{"compound": "Cd2MgZnO4", "space_group": "P-4m2, #115", "system": "(1+1) SL", "method": "BLYP", "calculated energy gap [eV]": 0.60}
{"compound": "TiCo2Al", "space_group": "P4/mmm, #123", "measured": "TiCo2Al (L2_1, Fm-3m): saturation moment per atom 0.177 μB", "method": "DFT (LDA)", "magnetic moment [μB per atom]": 0.00}
{"compound": "A-type scandium sesquioxide", "measured": "Sc2O3 (Ia-3): volume 11.96 Å³/atom (diffraction)", "method": "DFT (PBEsol)", "volume [A^3/atom]": 10.8}
{"compound": "InGaPAs", "space_group": "Pm, #6", "system": "(2+2) SL", "method": "CHGNet 0.3.0+D3(BJ) (machine-learned potential)", "volume [A^3/atom]": 23.8}
{"compound": "ScVSiGe", "space_group": "Pm, #6", "system": "(1+1) SL", "method": "PET-OMAD-S (machine-learned potential)", "volume [A^3/atom]": 15.5}
{"compound": "HfSTe", "system": "two-dimensional crystal, two monolayers stacked with a 180° twist, sulfur above tellurium", "method": "PBE+D3(BJ)", "unit-cell edge length a [angstrom]": 3.750, "mean nearest-neighbour distance [angstrom]": 2.653, "z_max − z_min of the atomic positions [angstrom]": 10.09, "vertical separation of the two layer centers [angstrom]": 6.859}
{"compound": "MoSeTe", "system": "two-dimensional crystal, two monolayers in the same orientation, selenium above tellurium", "method": "PET-MAD-S 1.6+D3(BJ) (machine-learned potential)", "adhesion energy between the two layers [J/m^2]": 0.286}
{"compound": "Ge2SeS", "space_group": "Pmc21, #26", "method": "DFT (LDA)", "direction-averaged hole mass mh (harmonic mean) [m0]": 0.433}
{"compound": "PdCl2 (palladous chloride)", "space_group": "C2/c, #15", "measured": "PdCl2 (phase not stated): density 4 g/cm³ (291 K)", "method": "rev-vdW-DF2", "theoretical density [g cm⁻³]": 4.192, "mean nearest-neighbour distance [angstrom]": 2.326, "unit-cell edge length a [angstrom]": 12.07, "lattice constant b [angstrom]": 3.718, "c-axis length [angstrom]": 6.413, "cell angle beta (conventional cell) [degrees]": 102.6}
{"compound": "In2SeS", "system": "two-dimensional crystal, two monolayers stacked with a 180° twist, selenium above sulfur", "method": "PBE+D3(BJ)", "adhesion energy between the two layers [J/m^2]": 0.185}
{"compound": "GeSiCSn", "space_group": "P3m1", "method": "DFT (PBEsol)", "DOS within ~0.4 eV of EF [states/eV per atom]": 0.092}
{"compound": "HfSe2 (hafnium(IV) selenide)", "system": "two-dimensional crystal, bilayer, 0° twist, Se atop Se", "method": "PBE+D3(BJ)", "adhesion energy between the two layers [J/m^2]": 0.276}
{"compound": "CoIrNi2Cu4", "space_group": "Pm, #6", "system": "(1+1) SL", "method": "PET-OMat-S (machine-learned potential)", "volume [A^3/atom]": 11.9}
{"compound": "InAlGaN3", "space_group": "Pmm2", "system": "1 + 1 superlattice", "method": "PET-MAD-S 1.6 (machine-learned potential)", "arithmetic mean of the Voigt and Reuss shear moduli [GPa]": 96.23, "modulus of elasticity (Hill average) [GPa]": 244.7}
{"compound": "A15 triniobium aluminide", "space_group": "Pm-3n, #223", "measured": "density 7.3 g/cm³ (A15), a = 5.197 Å", "method": "DFT (PBEsol)", "theoretical density [g cm⁻³]": 7.481, "mean nearest-neighbour distance [angstrom]": 2.645, "unit-cell edge length a [angstrom]": 5.139, "mean Al–neighbor distance (12 nearest neighbors) [angstrom]": 2.873}
{"compound": "wurtzite gallium monophosphide", "measured": "GaP (F-43m): volume 20.24 Å³/atom (diffraction)", "method": "DFT (LDA)", "volume [A^3/atom]": 20.1}
{"compound": "RbLiSe", "space_group": "P4/nmm, #129", "method": "PET-OMat-S (machine-learned potential)", "formation energy per atom [eV atom⁻¹]": -1.19}
{"compound": "MoTe2", "system": "sheet, two layers, turned 180°, Te over Te", "method": "r2SCAN+rVV10", "adhesion energy between the two layers [J/m^2]": 0.209}
{"compound": "ScGaInN3", "space_group": "Pc, #7", "system": "(2+2) SL", "method": "SevenNet-l3i5+D3(BJ) (machine-learned potential)", "formation energy per atom [eV atom⁻¹]": -0.74}
{"compound": "AgCu2Sn", "space_group": "P3m1", "method": "LAK", "DOS within ~0.4 eV of EF [states/eV per atom]": 0.303}
{"compound": "Mo2SSe2Te", "space_group": "Pm, #6", "method": "DFT (LDA)", "volume [A^3/atom]": 20.2}
{"compound": "NbO2F (niobium dioxide fluoride)", "space_group": "P4/mmm, #123", "method": "DFT (PBE)", "formation energy per atom [eV atom⁻¹]": -2.78}
{"compound": "CsLaZr2O6", "space_group": "Amm2", "method": "HSE06@PBE", "calculated energy gap [eV]": 5.05}
{"compound": "AlGaB4N6", "space_group": "Pm, #6", "system": "(1+1) SL", "method": "DFT (r2SCAN)", "direction-averaged hole mass mh (harmonic mean) [m0]": 0.782}